Computed values

compound; space group; case; theory; result; measured
Cs2CoO3; Cmcm; -; GGA-PBE; computed band gap 0.6 eV; -
NiPa₂SbP; No. 194; -; r2SCAN meta-GGA; "mass density 10.46 g/cc; cohesive energy Ec 5.54 eV atom⁻¹; Fermi-level density of states 0.816 per eV per atom"; -
Cs4EuAl2Te6; C2/m; -; GGA-PBE; "mass density 3.92 g/cc; energy relative to competing phases 47 meV per atom; cohesive energy Ec 3.01 eV atom⁻¹"; -
RuOCl₂F; No. 136; -; r2SCAN meta-GGA; atomic volume 21 Å3/atom; -
Mn2PN3; Cmc21; -; r²SCAN+rVV10; ΔEf -0.7 eV atom⁻¹; -
WCeO₃N; No. 9; -; r²SCAN+rVV10; atomic volume 14 Å3/atom; -
corundum-type vanadium sesquioxide; -; -; r2SCAN meta-GGA; ΔEf -2.7 eV atom⁻¹; formation enthalpy -1226 kJ/mol (298 K)
NiCoFe₂; No. 225; -; r2SCAN meta-GGA; "mass density 8.29 g/cc; cohesive energy Ec 4.75 eV atom⁻¹; Fermi-level density of states 1.286 per eV per atom"; -
PbZn4HfO8; C2/m; -; r2SCAN meta-GGA; net spin moment 0.0 μ_B/atom; -
TlNaRb₂F₆; No. 225; -; DD-r²SCANH with spin-orbit coupling; computed band gap 9.1 eV; -
Tl2PdSe2; Immm; -; r2SCAN meta-GGA; net spin moment 0.0 μ_B/atom; -
Co₂MnSc; No. 225; double counting: fixed, kelvin: 600; PBEsol+DMFT at 600 K with a fixed double counting, paramagnetic; "computed paramagnetic-phase band gap from dynamical mean-field theory 0.0 eV; largest persistent on-site moment along one axis in the paramagnetic DMFT solution 3.5 Bohr magnetons; largest equal-time local moment along one axis in DMFT 3.64 Bohr magnetons"; -
NiAs-type palladium monotelluride; -; -; r2SCAN meta-GGA; "shear modulus μ 19 GPa; E 54 GPa"; -
AuTlBr₄; No. 14; -; r²SCAN+rVV10; net spin moment 0.0 μ_B/atom; -
CaTiF₆ (calcium hexafluorotitanate); No. 74; -; r2SCAN meta-GGA; atomic volume 22 Å3/atom; CaTiF6 (R-3m): volume 16.99 Å³/atom (diffraction)
Cs4CoO4; I-4; -; GGA-PBE; atomic volume 27 Å3/atom; -